LDA predicts that Al1 As5 Ga4 (space group I-4m2) has an aggregate compressional wave velocity V_P of 5.134 km s⁻¹, an isotropic aggregate V_S of 2.984 km s⁻¹ and an elastic Debye temperature θ_D of 350.6 K.

Stillinger-Weber (force field) predicts that Cd3 Te4 Zn1 (space group P-43m) has an aggregate compressional wave velocity V_P of 3.534 km s⁻¹, an isotropic aggregate V_S of 1.875 km s⁻¹ and an elastic Debye temperature θ_D of 195.5 K.

PBE gives cubic BaSnO3 (space group Pm-3m) (Pmmm initial structure) (remark: doubtful) an aggregate compressional wave velocity V_P of 5.911 km s⁻¹, an isotropic aggregate V_S of 3.588 km s⁻¹ and an elastic Debye temperature θ_D of 477.9 K. In experiments on it, the longitudinal speed of sound is 6.373 km/s (polycrystal, 95% dense, ultrasonic pulse-echo), the transverse speed of sound is 3.81 km/s (at 95% of the theoretical density, at room temperature, by ultrasonic pulse-echo, on a sintered polycrystal) and the Debye temperature is 522 K (ceramic, from elastic constants, 95% dense, ultrasonic pulse-echo).

PBEsol gives N1 W1 (space group P63/mmc) an aggregate compressional wave velocity V_P of 5.790 km s⁻¹, an isotropic aggregate V_S of 2.670 km s⁻¹ and an elastic Debye temperature θ_D of 415.2 K.

MACE-MPA-0 (machine-learned potential) predicts that B1 CdTe has an aggregate compressional wave velocity V_P of 3.180 km s⁻¹, an isotropic aggregate V_S of 1.662 km s⁻¹ and an elastic Debye temperature θ_D of 180.2 K. Experiment gives CdTe (F-43m) a Debye temperature of 162 K. Experiment gives CdTe (zincblende, F-43m) a longitudinal speed of sound of 3.4 km/s (300 K) and a transverse speed of sound of 1.7 km/s (300 K).

MACE-MPA-0 (machine-learned potential) gives L12 NiPt3 an aggregate compressional wave velocity V_P of 4.318 km s⁻¹, an isotropic aggregate V_S of 2.032 km s⁻¹ and an elastic Debye temperature θ_D of 278.5 K.

PBEsol gives CdS (space group Fm-3m) (on the lattice of MnS) an aggregate compressional wave velocity V_P of 6.522 km s⁻¹, an isotropic aggregate V_S of 2.847 km s⁻¹ and an elastic Debye temperature θ_D of 385.8 K. When unstrained CdS (P63mc) is measured, the longitudinal speed of sound is 4.47 km/s, the transverse speed of sound is 1.76 km/s and the Debye temperature is 219 K.

PBEsol gives Ga4PAs3 (space group Amm2) an aggregate compressional wave velocity V_P of 5.149 km s⁻¹, an isotropic aggregate V_S of 3.005 km s⁻¹ and an elastic Debye temperature θ_D of 354.2 K.

MACE-MPA-0 (machine-learned potential) predicts that Cd1 Cl8 Li6 (space group Fm-3m) has an aggregate compressional wave velocity V_P of 4.686 km s⁻¹, an isotropic aggregate V_S of 2.653 km s⁻¹ and an elastic Debye temperature θ_D of 328.6 K.

PBE predicts that B1 Sc3 Tl1 (space group Pm-3m) (remark: doubtful: differences from other cells or methods may come from unequal k-meshes, smearings or other settings) has an aggregate compressional wave velocity V_P of 5.143 km s⁻¹, an isotropic aggregate V_S of 3.103 km s⁻¹ and an elastic Debye temperature θ_D of 372.3 K.

MACE-MPA-0 (machine-learned potential) predicts that Pb2HfTaO6 (space group Fm-3m) has an aggregate compressional wave velocity V_P of 4.822 km s⁻¹, an isotropic aggregate V_S of 2.430 km s⁻¹ and an elastic Debye temperature θ_D of 336.2 K.

PET-OMat-S (machine-learned potential) gives Re1 S1 Te1 (space group F-43m) an aggregate compressional wave velocity V_P of 3.827 km s⁻¹, an isotropic aggregate V_S of 2.197 km s⁻¹ and an elastic Debye temperature θ_D of 260.2 K.